Calculated properties

2H-germanium, +0.75% biaxial strain in the (0001) plane by GFN1-xTB (tight binding) => volume 24.6 Å3/atom; vs experiment: unstrained Ge (Fd-3m): volume 22.63 Å³/atom (diffraction)
As₂B₃Sb in #156, -2.4% uniaxial strain along [0001] by PBEsol => volume 14.8 Å3/atom
WC-type tantalum(III) nitride, +3% biaxial strain in the (0001) plane by PBE => lowest Γ-point phonon frequency excluding acoustic modes (imaginary reported as negative) 473.6 cm-1
beta′-AgZn, +2% uniaxial strain along [111] by PBEsol => DOS near EF (about ±0.2 eV) 0.244 states/eV per atom, average band velocity magnitude at EF 14.51 10⁵ m/s, strain energy Es 3.370 meV atom⁻¹, uniaxial stress (tension positive) 3.416 GPa
aluminium arsenide (AlAs) in #225, on the lattice of AlP by r²SCAN => DOS near EF (about ±0.2 eV) 0.286 states/eV per atom, average band velocity magnitude at EF 7.580 10⁵ m/s
ordered Hf₀.₂₅Zr₀.₇₅S₂ in #6 by PBEsol => electron effective mass m* 0.31 m0
ScAl3O6 in R-3 by PBEsol => Voigt–Reuss–Hill shear modulus 109.8 GPa, VRH-averaged elastic modulus E 273.7 GPa, C11 396.1 GPa, C12 110.5 GPa, C13 79.59 GPa
MoSSe₃W in #8 by GFN1-xTB (tight binding) => lowest Γ-point phonon frequency excluding acoustic modes (imaginary reported as negative) 91.86 cm-1